DFT results

Mg5ZnO6 (space group P-4m2), at 3 GPa | PBEsol | calculated band gap 2.4 eV
M-YTaO4 | HSE03 | calculated band gap 5.5 eV [experimental value: optical gap = 5.0 eV (single crystal, absorption edge from Tauc plots of polarized transmittance)]
cubic double perovskite Sr2AlTaO6 | PBEsol | calculated band gap 3.7 eV
β-cristobalite SiO2 (space group No. 122) | DD-RSH-CAM | calculated band gap 11.1 eV [experimental value: SiO2 (amorphous, fused silica): band gap = 9.0 eV (298 K)]
Ag2ZnSnS4 (space group No. 121) | vdW-DF-cx | calculated band gap 0.2 eV
LiSrRhF6 (space group No. 149) | HSE06 | calculated band gap 4.7 eV
Mo3In (space group No. 123), cell parameters taken from Ta3In | SCAN | calculated band gap 0.0 eV
monoclinic HfO2 (space group P21/c) | HSE06 | calculated band gap 5.7 eV [experimental value: band gap = 5.7 eV (monoclinic)]
AgNi7 (space group No. 123), cell parameters taken from AgCu7 | r²SCAN+rVV10 | calculated band gap 0.0 eV
Ba2NiHg (space group R3m) | HSE06 | calculated band gap 0.0 eV
TaRhPb (space group No. 216) | GW (G0W0@HSE06) | calculated band gap 1.4 eV
orthorhombic MgSiN2 (space group No. 33), +1.2% uniaxial strain parallel to [100] | TASK | calculated band gap 5.9 eV [experimental value: unstrained MgSiN2 (Pna21): band gap = 5.6 eV (X-ray emission and absorption)]